DFT results

When rock-salt CaS (at 3 GPa) is calculated with PBE (remark: without LO-TO splitting), the highest optical phonon frequency at Γ is 239 cm-1. Experimentally, CaS (Fm-3m) at ambient pressure has a highest zone-centre phonon of 229 cm⁻¹ (single crystal, infrared reflection). We ran PBEsol on rock-salt TaC (+3.6% uniaxial strain along [001]) and found that its mean atomic volume is 11.2 Å³ per atom. As measured, unstrained TaC (Fm-3m) has a volume of 11.04 Å³/atom (diffraction). When rock-salt ScSe (Fm$\bar{3}$m, no. 225) is calculated with vdW-DF-C09, the electronic density of states near the Fermi level (within about 0.2 eV) is 0.597 states/eV per atom and the Fermi-surface average of v$_{F}$ is 6.619 10⁵ m/s. We ran WC on wurtzite MgS (P6$_{3}$mc, no. 186) and found that its VRH shear modulus G is 16.33 GPa, its Hill-averaged Young's modulus is 44.60 GPa, its stiffness matrix element C11 is 80.55 GPa, its stiffness matrix element C12 is 48.81 GPa and its stiffness matrix element C13 is 44.04 GPa.